formula  space group  case  method  remark  result  experiment
Ga1 N1  -  free-standing 2D crystal  PBE0@PBE  -  electron affinity 2.3 eV  -
SnGe3  P3m1  -0.8% biaxial strain in the (0001) plane  r²SCAN  -  density of states within about 0.2 eV of the Fermi level 0.049 states/eV per atom  -
Co3 Cu3 Sn2  Pmm2, #25  -  MACE-MPA-0 (machine-learned potential)  -  shear modulus (Hill average) 47.09 GPa; Young's modulus (Hill average) 126.5 GPa; Poisson's ratio (Hill average) 0.343; longitudinal speed of sound in a polycrystal 4.601 km/s; transverse speed of sound in a polycrystal 2.250 km/s; elastic Debye temperature 316.0 K  -
Al1 As3 Ga5 P3  Pmm2, #25  +2% uniaxial strain along [001], other dimensions held  PBEsol  -  mean distance to the nearest neighbour 2.414 Å; shortest distance from Ga to its first shell of neighbours 2.388 Å; longest distance from Ga to its first shell of neighbours 2.452 Å  -
Bi1 S1 Sb1 Te2  Pm, #6  +0.75% biaxial strain in the (001) plane  CHGNet 0.3.0 (machine-learned potential)  doubtful: it relaxed to a cell whose proportions differ from the given one's by over 8%  volume 36 Å³ per atom  -
NbTi3Si3Ge  Pm  -  LAK  doubtful: it includes the strain energy of another functional's geometry  energy of formation -0.4 eV per atom  -
N1 Nb1  Fm-3m, #225  -  PBEsol  -  volume 10 Å³ per atom  volume 10.47 Å³/atom (diffraction)
Sr2BN2Br  R-3m  -3% biaxial strain in the (0001) plane  revPBE+D3(BJ)  -  mean electron mass 0.39 electron masses  -
O5 Ta2  Cmmm, #65  +2% biaxial strain in the (100) plane  PBEsol  -  volume 14 Å³ per atom  unstrained O5 Ta2 (Pmmm): volume 12.73 Å³/atom (diffraction)
Ba1 Se1 Te1  Cc, #9  -  GLLB-SC  -  mean electron mass 0.15 electron masses  -
WC-type MoN  P-6m2, #187  -  PBEsol  without LO-TO splitting  top optical phonon 508 cm⁻¹  -
NbMo  Cmmm  +5.4% shear strain between [010] and [001]  PBE  -  mean distance to the nearest neighbour 2.782 Å; shortest distance from Nb to its first shell of neighbours 2.782 Å; longest distance from Nb to its first shell of neighbours 2.812 Å  -
In3GaTe2Se2  F222  -0.75% biaxial strain in the (010) plane  MACE-MPA-0 (machine-learned potential)  -  energy relative to the unstrained cell 0.586 meV/atom; mean in-plane stress, positive in tension -0.416 GPa  -
PbZrO2Se  P4/mmm  -  PBE  -  lowest optical phonon at the zone centre (negative if imaginary) -124.5 cm⁻¹  -
Hg1 S2 Sn1  P4mm, #99  -  LDA  -  density of states within about 0.2 eV of the Fermi level 0.199 states/eV per atom; mean Fermi velocity 8.578 10⁵ m/s  -
cubic Y2O3  Ia-3  -1% biaxial strain in the (001) plane  PET-OMat-S+D3(BJ) (machine-learned potential)  -  energy relative to the unstrained cell 2.032 meV/atom; mean in-plane stress, positive in tension -2.219 GPa  -